First-principles data

compound	symmetry	system	functional	remark	result	expt.
Ga2NAs	P3m1, no. 156	+1% biaxial strain parallel to (11-20)	SevenNet-0 (machine-learned potential)	-	strain-induced change in total energy 0.746 meV atom⁻¹; average in-plane normal stress (+ tensile, − compressive) 0.649 GPa	-
trigonal BaSi2	P-3m1, no. 164	-	HSEsol	-	lowest Γ-point phonon frequency excluding acoustic modes (imaginary reported as negative) 145.8 1/cm	-
MgZn3S2Te2	R3m, no. 160	-	HSE06	-	calculated band gap 1.42 eV	-
PbSnTe2	R3m, no. 160	[1-100] axis strained uniaxially by -2.4%	LDA	without LO-TO splitting	highest optical phonon frequency at Γ 142 1/cm	unstrained Pb0.5Sn0.5Te (alloy, cubic rocksalt, Fm-3m): highest zone-centre phonon = 29.04 cm⁻¹ (5 K, inelastic neutron scattering)
VZn2	P6/mmm, no. 191	-	HSE06	not the ground state; doubtful	electronic DOS in a window of about ±0.2 eV centered on the Fermi energy 0.381 states/eV per atom; Fermi-surface average of vF 3.676 10⁵ m/s	-
Pd3Zn2Al	Cmmm	-	r2SCAN	-	cell volume per atom 14.0 Å3/atom	-
AgSO4	P-1, no. 2	+3% biaxial (010) strain at constant perpendicular cell length	WC	-	calculated band gap 0.00 eV	-
RbK2I3	P-3m1, no. 164	-	optB88-vdW	-	hole effective mass mh* harmonically averaged over directions 1.030 m0	-
Y4GePTe2	P2/m, no. 10	-	PET-OMat-S (machine-learned potential)	-	GH 40.41 GPa; Young's modulus (Voigt–Reuss–Hill average) 100.5 GPa; highest zone-center phonon frequency of the computed cell 266.4 1/cm; νH 0.243; longitudinal acoustic velocity (polycrystalline average) 4.639 km/s; shear sound speed (polycrystalline) 2.702 km/s	-
ScGeSbS4	R3m, no. 160	-	rVV10	-	cell volume per atom 23.0 Å3/atom	-
SrAg2GaGe	I4mm, no. 107	-	r²SCAN-L	-	calculated band gap 0.00 eV	-
CsYIn2Br6	R3	on the lattice of CsLaIn2Br6	PET-OMat-S (machine-learned potential)	without LO-TO splitting	highest optical phonon frequency at Γ 166 1/cm	-
Sr2Ir	Fm-3m, no. 225	-	LDA	-	ΔHf -0.10 eV atom⁻¹	-
SrVF6	R-3m, no. 166	+2% biaxial (11-20) strain at constant perpendicular cell length	PBEsol	-	maximum local spin moment 0.814 Bohr magnetons; strain-induced change in total energy 3.780 meV atom⁻¹; average in-plane normal stress (+ tensile, − compressive) 2.210 GPa	-
InGa3As3N	Pm, no. 6	[001] axis strained uniaxially by +2.4%	PBEsol	-	calculated band gap 0.00 eV	-
wurtzite MgTe	-	-	SevenNet-0 (machine-learned potential)	-	energy relative to zinc blende 2.14 meV atom⁻¹	-
AlB2-type BaGa2	P6/mmm	-	optB88-vdW	-	ΔHf -0.54 eV atom⁻¹	-
KRhF6	R-3, no. 148	20 GPa	MS0	-	calculated band gap 0.27 eV	-
Th2N2Se	P-3m1, no. 164	[1-100] axis strained uniaxially by +2%	PBEsol	-	cell volume per atom 19.9 Å3/atom	-
AcCuOTe	P4/nmm	+1% biaxial strain in the (001) plane	PBEsol	-	calculated Eg^dir 0.960 eV	-
FeIr2Rh	I-4m2	at 2 GPa	PBEsol	without LO-TO splitting	highest optical phonon frequency at Γ 223 1/cm	-
Co9Ni2Ir	P-62m, no. 189	-	r2SCAN	-	net magnetic moment μ 1.53 μ_B/atom	-
Ba2Mg2AlGa5	C222, no. 21	-	r²SCAN+D3(BJ)-ATM	-	electronic DOS in a window of about ±0.4 eV centered on the Fermi energy 0.328 states/eV per atom; energy of mixing ΔE_mix (reference states: BaMgGa3 and BaMgAl3, both in space group I-4m2) -24.32 meV atom⁻¹	-
Pb3S2BrCl	Cm	-	mBEEF	-	CBM effective mass 0.37 m0	-